The (111) surface of LaAg2Cd (Fm-3m) was studied in r²SCAN, where its surface formation energy equals 0.88 J m-2.
Zr2AlN(0001) (P63/mmc) (slab: large) was studied in BEEF-vdW, on RPBE's structures, where its O adsorption energy (BEEF-vdW) equals -3.47 eV.
Sr2YSbO6 (P21/c) was studied in r2SCAN+rVV10, where its net spin moment equals 0.00 μ_B/atom.
ZrMoO4 (I41/amd) was studied in r2SCAN+U, where its shear modulus equals 141 GPa and its Young's modulus of elasticity equals 360 GPa.
IrZn4 (I4/m) was studied in r²SCAN, where its theoretical electronic band gap equals 0.00 eV.
Within r²SCAN, DyPtIn (Pnma) is found to have a ΔEf of -1.12 eV per atom.
AgIn2I3 (Pnma) was studied in r2SCAN+rVV10, where its net spin moment equals 0.00 μ_B/atom.
Within r2SCAN+rVV10, Ga2AlAsTe3 (Cm) is found to have a ρ of 5.21 g/cc, an energy relative to competing phases of 23 meV atom⁻¹ and a cohesive energy Ec of 3.34 eV per atom.
Within RPBE, the (102) surface of WGe2 (Pnma) is found to have a surface formation energy of 1.38 J m-2.
ErNb2Fe9(11-20) (R-3m) was studied in r²SCAN, where its surface formation energy equals 2.43 J m-2.
Within r²SCAN, MnB (Cmcm) is found to have a largest site-resolved magnetic moment of 2.16 μ_B, a spontaneous magnetization of 1.46 T, an abs((N_↑ − N_↓)/(N_↑ + N_↓)) at EF of 8 % and a min(E_non-FM) − EFM of 5 meV per magnetic atom. In the lab, MnB (Cmcm) shows a saturation moment per atom of 0.77 μB (10 K, vibrating-sample magnetometry).
The (10-10) surface of Ti10GeSb6 (P-31m) was studied in r²SCAN, where its surface formation energy equals 1.23 J m-2.
PaTc2Al (Fm-3m) was studied in r²SCAN, where its shear modulus equals 41 GPa and its Young's modulus of elasticity equals 114 GPa.
Within HSE, GdRhTe (P63mc) is found to have a theoretical electronic band gap of 0.00 eV.
Within r²SCAN, MoCrP2(10-14) (P63/mmc) is found to have a r2SCAN-calculated hydrogen adsorption energy ΔE_H of -0.51 eV, a ΔE_ads(OH) at the r²SCAN level of -1.462 eV and an E_ads(H) − E_ads(OH) (r²SCAN) of 0.95 eV.
Within r²SCAN, PrCuGe2(131) (Cmcm) (remark: on (131), with the saddle 0.14 eV below the gas) is found to have an activation barrier Ea for dissociative adsorption of H2O(g) calculated with the r2SCAN functional of 0.00 eV.
Within r²SCAN, Y2Cu2Zn(013) (Immm) is found to have a surface formation energy of 1.17 J m-2.
Within r²SCAN, HfTa11Si24 (C2) is found to have a ρ of 9.03 g/cc, an energy relative to competing phases of 8 meV atom⁻¹, a cohesive energy Ec of 6.18 eV per atom and a DOS at the Fermi level of 0.33 per eV per atom.
Within RPBE, the (001) surface of BiIn3Se2 (I4/mmm) (remark: relaxed again to a volume 10% larger than its try's) is found to have a RPBE Ead(CO) of -0.02 eV, a RPBE Ead(COOH) of -0.29 eV and a difference in adsorption energies ΔΔE_ads(CO − COOH) at the RPBE level of 0.27 eV.
PrCuGa2(131) (Cmcm) (slab: large) was studied in the study of adsorption in BEEF-vdW (on RPBE's structures), where its Bayesian error estimate σ for the adsorption energy of hydrogen (BEEF-vdW) equals 0.06 eV, its Bayesian error estimate σ for the adsorption energy of sulfur (BEEF-vdW) equals 0.18 eV and its BEEF-vdW error estimate for the adsorption energy of hydrogen relative to that of sulfur equals 0.15 eV.
Ti10O13 (C2/m) was studied in r²SCAN, where its ΔEf equals -3.00 eV per atom.
CaRhZn2 (Cmcm) was studied in r²SCAN, where its net spin moment equals 0.00 μ_B/atom.
BaSr2I6 (C2/c) was studied in r²SCAN, where its net spin moment equals 0.00 μ_B/atom.
Sc2SnSb (Cmcm) (species: F2 N2 O2) was studied in r²SCAN, where its exothermicity of the F2 uptake reaction equals 10.44 eV per molecule, its relative mass taken up as F2 in the first step equals 8.6 %, its exothermicity of the N2 uptake reaction equals 6.00 eV per molecule, its relative mass taken up as N2 in the first step equals 2.1 %, its exothermicity of the O2 uptake reaction equals 11.04 eV per molecule and its relative mass taken up as O2 in the first step equals 3.6 %.